Simulation summary

Within PET-MAD-S 1.6 (machine-learned potential), YAl2 in Fd-3m (+1% biaxial strain in the (001) plane) is found to have a minimum optical phonon frequency ω<sub>min</sub> at the Γ point (imaginary modes negative) of 140.2 cm⁻¹.
orthorhombic Ag<sub>3</sub>Sn (+4.5% equibiaxial strain in (010)) was studied in DFT (LDA), where its D(E) averaged from about 0.2 eV below to about 0.2 eV above E<sub>F</sub> equals 0.288 states/eV per atom.
Within DFT-PBEsol, L12 NiPt<sub>3</sub> is found to have a bulk elastic modulus of 271 GPa.
Within PET-OMAD-S (machine-learned potential), BaAg<sub>2</sub>ZrTe<sub>4</sub> in Cmm2 (uniaxial strain ε = +0.5% along [010]) is found to have a volume of 33.1 Å³ per atom.
In experiments on unstrained CdSbS2Br (C2/m), the volume is 24.56 Å³/atom (293 K, diffraction). Within PET-MAD-S 1.6 (machine-learned potential), CdSbS<sub>2</sub>Br in C2/m (uniaxial strain ε = -3% along [100]) is found to have a volume of 25.0 Å³ per atom.
Hg2SSe in P3m1 (-3.6% biaxial strain in the (0001) plane, other dimensions held) was studied in DFT-PBEsol (remark: without LO-TO splitting), where its highest optical phonon frequency at Γ equals 280 cm⁻¹.
RuPtNi6 in Pmm2 was studied in PET-OMat-S (machine-learned potential), where its volume equals 11.9 Å³ per atom.
Experiment gives BN (hexagonal layered (h-BN), P63/mmc) at ambient pressure a highest zone-centre phonon of 1365 cm⁻¹ (powder, Raman spectroscopy). Within GFN1-xTB (tight binding), BN in Fmm2 (at 4 GPa) (remark: without LO-TO splitting) is found to have a highest optical phonon frequency at Γ of 1275 cm⁻¹.
A two-dimensional crystal of Si<sub>3</sub>C<sub>5</sub> (in-plane ε<sub>xx</sub> = ε<sub>yy</sub> = +0.8%) was studied in DFT-PBE, where its average nearest-neighbor distance ⟨d<sub>NN</sub>⟩ equals 1.598 Å, its vertical distance between the top and bottom atoms equals 3.183 Å, its shortest center-to-vertex distance in the C coordination polyhedron equals 1.374 Å and its maximum first-shell C–neighbour separation r<sub>max</sub> equals 1.744 Å.
Within PBE0@PBE, ordered Cs<sub>1.5</sub>Rb<sub>1.5</sub>OBr in Fmmm is found to have a calculated E<sub>g</sub>^dir of 2.401 eV.
Within DFT (LDA), Fe<sub>3</sub>Cu<sub>4</sub>In in Pmmm (with the lattice vectors of Fe<sub>3</sub>Rh<sub>4</sub>In) is found to have a magnetic moment per atom of 1.02 μB/atom.
Within DFT-PBEsol, ordered Si<sub>0.5</sub>Sn<sub>0.5</sub> in P6<sub>3</sub>mc (under an applied pressure of 2 GPa) is found to have a volume of 26.1 Å³ per atom.
WTeMoO<sub>9</sub> in P3m1 (+1.5% shear, axes [0001] and [1-100]) was studied in DFT-PBEsol (remark: doubtful), where its direction-averaged hole mass m<sub>h</sub> (harmonic mean) equals 1.526 m_e.
Within PET-OMAD-S (machine-learned potential), PbNb<sub>2</sub>O<sub>6</sub> in R3 (+1.5% equibiaxial strain in (0001)) is found to have an energy relative to the unstrained structure of 3.663 meV atom⁻¹ and an average of the two in-plane principal stresses (tension taken as positive) of 2.763 GPa.
Cr<sub>3</sub>Re<sub>7</sub> in P3m1 was studied in MACE-MPA-0 (machine-learned potential) (remark: without LO-TO splitting), where its highest optical phonon frequency at Γ equals 215 cm⁻¹.
Within DFT-PBEsol, Ba<sub>2</sub>ZnTeO<sub>6</sub> in Fm-3m (+1% equibiaxial strain in (001)) (remark: doubtful) is found to have a direction-averaged hole mass m<sub>h</sub> (harmonic mean) of 1.127 m_e.
Within DFT-PBE, GaAl5N6 in P31m (-1% biaxial strain in the (11-20) plane) is found to have a total (electronic + ionic) dielectric constant of 8.9.
Within DFT-PBE, NbC in P-6m2 (with the lattice vectors of NbN) is found to have a D(E) averaged from about 0.2 eV below to about 0.2 eV above E<sub>F</sub> of 0.739 states/eV per atom, an average Fermi velocity of 4.014 10⁵ m/s, a direction-averaged Drude plasma frequency of 5.726 eV, a Drude plasma frequency for light polarized in the basal plane of 5.754 eV, a c-axis Drude plasma frequency of 5.669 eV and a directionally averaged resistivity–mean free path product of 6.834 10⁻¹⁶ Ω m².
V<sub>2</sub>TlO<sub>5</sub> in Pmn2<sub>1</sub> was studied in PBE+U, where its largest atomic spin magnetic moment equals 1.010 μB.
α-NaAlH<sub>4</sub> was studied in GW (G0W0@PBE), where its calculated energy band gap equals 6.85 eV.
Within DFT-PBE, SiC in P3m1 (-0.75% equibiaxial strain in (0001)) is found to have an energy relative to the unstrained structure of 2.216 meV atom⁻¹ and an average of the two in-plane principal stresses (tension taken as positive) of -4.490 GPa.
SrZnSn<sub>2</sub>O<sub>6</sub> in R3 (with the lattice vectors of ZnCdSn<sub>2</sub>O<sub>6</sub>) was studied in DFT-PBE (remark: doubtful), where its direction-averaged hole mass m<sub>h</sub> (harmonic mean) equals 1.747 m_e.
ordered Na<sub>0.5</sub>Li<sub>0.5</sub>Ba<sub>3</sub>N in P-6m2 was studied in RPBE, where its D(E) averaged from about 0.2 eV below to about 0.2 eV above E<sub>F</sub> equals 0.670 states/eV per atom, its elastic stiffness c11 equals 24.71 GPa, its elastic stiffness c12 equals 16.30 GPa, its elastic stiffness c13 equals 3.13 GPa, its elastic stiffness c33 equals 50.88 GPa and its elastic stiffness c44 equals -3.05 GPa.
Within PBE+D3(BJ), ordered TiSeS<sub>0.5</sub>Te<sub>0.5</sub> in P3m1 (under an applied pressure of 2 GPa) is found to have a density of states at the Fermi level of 0.574 states/eV per atom.
Within DFT-PBE, YNiGe<sub>3</sub> in Cmmm (remark: doubtful) is found to have a D(E) averaged from about 0.2 eV below to about 0.2 eV above E<sub>F</sub> of 0.294 states/eV per atom.
Within SevenNet-l3i5 (machine-learned potential), NaAu<sub>7</sub>O<sub>4</sub> in C2/m is found to have a minimum optical phonon frequency ω<sub>min</sub> at the Γ point (imaginary modes negative) of 20.55 cm⁻¹.
RuRhCo<sub>2</sub>Al<sub>4</sub> in Pmm2 (uniaxial strain ε = +1.6% along [010]) was studied in DFT-PBE, where its D(E) averaged from about 0.4 eV below to about 0.4 eV above E<sub>F</sub> equals 0.393 states/eV per atom.
When unstrained AlN (P63mc) is measured, the volume is 10.43 Å³/atom (diffraction). Within MEAM (force field), w-AlN (uniaxial strain ε = -4.5% along [11-20]) is found to have a volume of 10.3 Å³ per atom.
ordered Sn<sub>0.25</sub>Si<sub>0.75</sub> in P3m1 was studied in GFN1-xTB (tight binding) (remark: without LO-TO splitting), where its highest optical phonon frequency at Γ equals 448 cm⁻¹.
A sheet of Ge2SSe (-1% biaxial strain in its plane) was studied in WC, where its IP equals 4.23 eV.
AlBN<sub>2</sub> in P-6m2 (under an applied pressure of 0.5 GPa) was studied in PBE+D3(BJ) (remark: doubtful), where its direction-averaged hole mass m<sub>h</sub> (harmonic mean) equals 1.876 m_e.
RuCo<sub>2</sub>NiSi<sub>8</sub> in R3m (under an applied pressure of 2.5 GPa) was studied in DFT-r2SCAN, where its D(E) averaged from about 0.4 eV below to about 0.4 eV above E<sub>F</sub> equals 0.286 states/eV per atom.